DFT results

PBEsol predicts that a (0001)-oriented slab of Ca (approximately 13 Å thick) has a density of states within about 0.2 eV of the Fermi energy of 1.463 states/eV per atom.
r2SCAN+SOC predicts that NdCo₂P₂ (I4/mmm) has a density of states within about 0.2 eV of the Fermi energy of 0.407 states/eV per atom, a largest local spin magnetic moment μ_spin of 2.680 μ_B and a highest atom-resolved orbital moment mL in absolute value of 0.593 μ_B. When it is measured, the ordered moment is 2.78 μB (for Nd, 2 K, neutron powder diffraction).
r2SCAN gives neutral copper at an interstitial site (Cuᵢ) in Ba₄Au₂AsP (P2/m) (calculated in a cell of 32 atoms) a theoretical widest DOS gap near the Fermi level EF of 0.598 eV and a theoretical highest occupied to lowest unoccupied eigenvalue gap of 0.000 eV.
HSE12s gives a (10-10)-oriented slab of Fe₂Ge (approximately 11 Å thick) a density of states within about 0.2 eV of the Fermi energy of 0.241 states/eV per atom, a spin polarization near EF of 1.28 % and a largest local spin magnetic moment μ_spin of 3.253 μ_B.